Calculated properties

According to r2SCAN+rVV10, Sc4PtNi2Al (R-3m) has an electronic density of states near the Fermi level (within about 0.2 eV) of 0.613 states/eV per atom. At the HSE06 hybrid DFT level, NbS (P-6m2) (-1% biaxial strain in the (10-10) plane) shows a calculated electronic band gap of 0.00 eV. According to HSE06 hybrid DFT, Ba2CdSeO6 (Fm-3m) (lattice fixed to that of Ba2MgSeO6) has a calculated electronic band gap of 2.30 eV. According to r2SCAN meta-GGA, Sc4AgCu2Zn (R-3m) has a calculated electronic band gap of 0.00 eV. At the r2SCAN meta-GGA level, V5RhGa2 (P-4m2) shows a formation enthalpy of -0.40 eV/atom. At the GFN1-xTB (tight binding) level, Ge3Si2C (Cm) (under an applied pressure of 6 GPa) shows an electronic density of states near the Fermi level (within about 0.2 eV) of 0.049 states/eV per atom. At the HSE06 hybrid DFT level, Fe2Co2Si (R-3m) (on the lattice of Fe2Co2Al) shows a net spin moment of 1.78 μB/atom. At the DFT-LDA level, Heusler NbCo2Al (Fm-3m) (uniaxial strain ∥ [001]: -1%) shows a net spin moment of 0.43 μB/atom. In experiments on unstrained NbCo2Al (L2_1, Fm-3m), the saturation moment per atom is 0.338 μB. At the PBEsol+DMFT level, MnCo3Ga2 (P-3m1) (-1.2% uniaxial strain along [1-100]) shows a largest long-lived d-shell local moment in the paramagnetic state of 3.351 Bohr magnetons and a largest unscreened (instantaneous) d-shell local moment of 3.549 Bohr magnetons. According to HISS, Nb5MnPt4 (P4/mmm) has a calculated electronic band gap of 0.00 eV. According to DFT (PBEsol), BiGa2AlN4 (Fmm2) (remark: doubtful: it relaxed to a cell whose proportions differ from the given one's by over 8%) has an energy relative to the I-4 ordering of -3.194 meV atom⁻¹. According to PET-OMat-S+D3(BJ) (machine-learned potential), C10H16N4O4 (P21/c) has a mean atomic volume of 9.2 A^3/atom. In experiments on it, the volume is 8.65 Å³/atom (100 K, diffraction). According to DFT (PBEsol), Ba2Ag2ZnO2S2 (I4/mmm) has a θD^el of 309.2 K. According to r2SCAN meta-GGA, CdY (Pm-3m) has a mean atomic volume of 26.0 A^3/atom. Measurements on CdY (Pm-3m) find a volume of 25.72 Å³/atom (diffraction). According to HSE06 hybrid DFT, LiAl2NbO6 (R3) has a calculated minimum vertical band gap of 5.304 eV and a hole conductivity effective mass (directional harmonic mean) of 2.145 m_0. At the AM05 level, Fe2CoAl2Ga2 (Fmmm) (-4.5% (001) biaxial strain, out-of-plane dimension fixed) shows a calculated electronic band gap of 0.00 eV. At the HSE06 hybrid DFT level, AgCd2AlTe4 (I-42m) shows a mean atomic volume of 33.0 A^3/atom. According to PBEsol+DMFT, CaCrRh2 (P4/mmm) has a largest long-lived d-shell local moment in the paramagnetic state of 2.452 Bohr magnetons and a largest unscreened (instantaneous) d-shell local moment of 2.996 Bohr magnetons. At the HSE06 hybrid DFT level, Fe6CGe2 (P-62m) (remark: doubtful: the cell isn't fully relaxed) shows a formation enthalpy of 0.14 eV/atom. At the r2SCAN+rVV10 level, MoPb2S4Se2 (P-3m1) shows a formation enthalpy of -0.17 eV/atom. According to r2SCAN meta-GGA, MgPb3S2SeTe (I4mm) has a mean atomic volume of 28.2 A^3/atom. At the HSE06 hybrid DFT level, La4BiTe3 (Cmmm) shows a formation enthalpy of -1.70 eV/atom. At the r2SCAN meta-GGA level, Sc2V2O7 (C2/m) (nonmagnetic calculation) shows a mean atomic volume of 12.7 A^3/atom. At the SevenNet-l3i5 (machine-learned potential) level, ordered Ba0.25Ca0.75O (Pm-3m) shows a longitudinal acoustic velocity (polycrystalline average) of 6.389 km s⁻¹, a polycrystalline transverse sound velocity of 3.672 km s⁻¹ and a θD^el of 475.4 K. At the r2SCAN meta-GGA level, CoCuInSb (P2/m) shows a lattice constant a of 5.033 angstrom, a length of lattice vector b of 3.968 angstrom, a cell parameter along the c axis of 7.047 angstrom, a mass density of 8.478 g cm⁻³, an average distance from each atom to its closest neighbor of 2.553 angstrom and a ∠(a, c) of the conventional cell of 91.91 degrees. At the rev-vdW-DF2 level, Ga2O3 (Pnma) (uniaxial strain ∥ [100]: +1.5%) shows a hole conductivity effective mass (directional harmonic mean) of 3.296 m_0, a ΔE vs. the undeformed cell of 1.892 meV atom⁻¹ and a tension-positive uniaxial stress of 3.635 GPa. According to HSE06 hybrid DFT, Al5Ga2P6As (R3m) (under an applied pressure of 4 GPa) has a calculated electronic band gap of 1.95 eV. At the r2SCAN+rVV10 level, NbMo2O8 (P-3m1) shows an electronic density of states near the Fermi level (within about 0.4 eV) of 0.281 states/eV per atom. According to DFT-LDA, In2TiCl6 (P-3m1) has a calculated minimum vertical band gap of 1.525 eV. According to DFT (PBEsol), monoclinic ZrO2 (P21/c) has a formation enthalpy of -3.57 eV/atom. In experiments on it, the formation enthalpy is -258.5 kcal/mol (monoclinic, 298 K). According to B1WC, Ag3NbO4 (I-42m) has a calculated electronic band gap of 1.66 eV. According to PET-OMAD-S (machine-learned potential), Y4SnBiS2 (P2/m) has a mean atomic volume of 24.7 A^3/atom.